First-principles data

1. ScTiNi₄ [F-43m]: PET-OMat-S (machine-learned potential) lowest Γ-point phonon frequency excluding acoustic modes (imaginary reported as negative) 78.49 cm-1
2. Ca₂ThS₄ [Cmmm]: DFT-r2SCAN (remark: doubtful) directionally averaged hole effective mass (harmonic mean) 1.389 m_0
3. Mg₂LaHgP₃ [P6₃/mmc], uniaxial [11-20] strain of +2.4%: DFT-PBEsol calculated band-gap energy 0.00 eV
4. tetragonal VIr: DFT-PBEsol volume per atom 13.4 Å3/atom; vs experimental value: volume 13.79 Å³/atom (diffraction)